DFT results

With MACE-MPA-0 (machine-learned potential), we obtain for a neutral O interstitial in Ti4GeSi7 (C2) (24-atom cell, from the pure elements) a defect formation energy of -1.29 eV. With PET-OMat-S (machine-learned potential), we obtain for PdPtSTe (Pmm2) a G_VRH of 16.35 GPa and a VRH-averaged elastic modulus E of 46.11 GPa. Calculations on a sheet of NbWReS₆ (Cm) (1-layer-thick film) with DFT-LDA yield a conduction band minimum below the vacuum level of 4.57 eV. As measured, ScN (Fm-3m) has a volume of 10.94 Å³/atom (diffraction). With GGA-PBEsol, we obtain for cubic ScN a cell volume per atom of 11.1 Å^3/atom. Calculations on a neutral O vacancy (site 3 of 5) in In2GeSiO7 (Cm) (33-atom cell, from the pure elements) with MACE-MPA-0 (machine-learned potential) yield a defect formation energy of 4.15 eV. Measurements on bulk CdSe (zincblende, F-43m) find a band gap of 1.7 eV (300 K). Calculations on the (110) surface of zinc-blende CdSe (F-43m) (8.8 Å film) with HSE06@PBE yield a calculated minimum direct band gap of 2.066 eV. As measured, TiO2 (rutile, P42/mnm) has an electron affinity of 3.9 eV (approximate). Calculations on rutile TiO₂(100) (9.2 Å slab) with r²SCAN+rVV10 yield a conduction band minimum below the vacuum level of 5.26 eV. Calculations on a neutral Hf-site vacancy (VHf) in HfZr₃CN₃ (R3m) (32-atom cell, μi = μi(pure element)) with GGA-PBEsol yield a defect formation energy of 3.58 eV. With rVV10, we obtain for neutral antisite S on the Se sublattice (SSe) in ordered MoSSe₀.₅Te₀.₅ (P3m1) (24-atom supercell) an average outward breathing displacement of the defect's nearest neighbours of -0.027 Å and a maximum host-atom displacement of 0.027 Å. With PBE+D3(BJ), we obtain for ordered Hf₀.₇₅Zr₀.₂₅Se₀.₇₅S₀.₂₅Te (Cm) a calculated band gap of 0.00 eV. Calculations on HfCoNiSi₂(010) (C2/m) (7.4 Å slab) with GGA-PBEsol yield a surface energy γ of 2.66 J m⁻². Calculations on rock-salt HfN (Fm-3m) with r²SCAN yield a DOS within ~0.4 eV of EF of 0.278 states/eV per atom.